CrNi in P4/mmm by PET-OMat-S (machine-learned potential) -> average volume per atom 11 Å³/atom
Bi2InGaC2O2 in P3m1 by r²SCAN -> average volume per atom 16 Å³/atom
NiAs-type AlAs in P63/mmc, -1% uniaxial strain along [0001] by OFR2 -> average volume per atom 18 Å³/atom; vs measured: unstrained AlAs (F-43m): volume 22.67 Å³/atom (diffraction)
HfZrTiNi4As3P in Pm, under biaxial strain of +1% in the (001) plane by MACE-MPA-0 (machine-learned potential) -> average volume per atom 16 Å³/atom